CoFeTaSc in P4mm; PBE; net magnetic moment 0.27 μB/atom
GeSc2SeTe3 in Imm2, (010) surface, 8.7 Å film; LDA (remark: doubtful: it includes the strain energy of another functional's geometry); surface energy 0.46 J/m2
ordered W0.25Mo0.75S2 in Cm, free-standing 2D crystal, 1 layer; PBE+D3(BJ); ionization energy 5.84 eV
ordered Sn2.25Si0.75O4 in C222, neutral V_Sn defect (site 2 of 3), 28-atom cell, from the pure elements; r2SCAN; formation energy 3.16 eV
NiMoSi(110) surface in F-43m, 9.9 Å film; r2SCAN (remark: doubtful: it includes the strain energy of another functional's geometry); surface energy 2.02 J/m2
ordered GaP0.5As0.5 in P-4m2; LDA (remark: doubtful: it includes the strain energy of another functional's geometry); formation energy -0.34 eV/atom
Y4Bi3Sb in Pm-3m; PBE; bulk modulus 56 GPa
GeNiSi in F-43m, (110) surface, 5.9 Å film; AM05; work function 4.72 eV
AlInS3 in Cm, free-standing 2D crystal, 2 layers; r2SCAN+D4 (remark: doubtful); ionization energy 6.84 eV
InCuTe2(11-20) surface in P3m1, 4.4 Å film; RPBE (remark: doubtful: it includes the strain energy of another functional's geometry); surface energy 0.09 J/m2
ordered Mg0.5Zn0.5O(110) surface in P4/mmm, 6.4 Å film; HSE06; calculated smallest direct gap 3.997 eV; vs observed: Mg0.5Zn0.5O (alloy, P63mc): band gap = 4.5 eV (film)
TiZrPb2O6 in P4mm, N_O defect (next to 1 Ti and 1 Zr), 16.7% N; PBEsol; lattice constant a 3.894 Å; lattice constant c 8.947 Å; mean distance from the doped site to its 2 nearest neighbours 2.235 Å; change in volume per atom 1.082 %
ZnHg4CdSe6 in Cm, P_Se defect (site 4 of 4), 16.7% P; PBEsol; lattice constant a 7.307 Å; lattice constant b 12.68 Å; lattice constant c 7.333 Å; mean distance from the doped site to its 4 nearest neighbours 2.421 Å; change in volume per atom -3.000 %
PbIn(11-20) surface in R-3m, 10.5 Å film; PBE; work function 3.80 eV
SrAg2As2 in I4/mmm; PET-OMAD-S (machine-learned potential); volume 21.5 Å³/atom
GaP in R3m, Zn_Ga defect, under +1.6% of biaxial strain in the (111) plane, 1 in 16; PET-OMAD-S (machine-learned potential); substitution energy 0.73 eV
ZrHfCN in R3m, B_C defect, 1 in 7; PBE; density of states within about 0.4 eV of the Fermi level 0.242 states/eV per atom
alpha-quartz BeF2(0001) surface, 8.7 Å film; PBE0@PBE; calculated band gap 10.23 eV
WMgSr2O6 in I4/m, neutral V_Mg defect, 40-atom cell; PBE (remark: doubtful: the moment doesn't fit the electron count, so bands are partly filled on this k-mesh); net spin moment of the cell 0.701 μB; largest spin moment on one atom 0.115 μB
GaAl3As4 in Amm2, neutral As vacancy (next to 4 Al), 32-atom cell, from the pure elements; SevenNet-l3i5 (machine-learned potential); formation energy 3.60 eV
Ag3LiO2 in Ibam, Cd_Li defect, 1 in 4; PBEsol; calculated widest gap near the Fermi level 0.377 eV; calculated gap between filled and empty levels 0.000 eV
GaInSSe in R3m; LDA; calculated smallest direct gap 0.559 eV
CdMg2O3(110) surface in I4/mmm, 4.4 Å film; PBE0@PBE; calculated band gap 3.52 eV
Al2Ga2P3As(010) surface in Cm, 3.9 Å film; HSE06@PBE; ionization energy 6.19 eV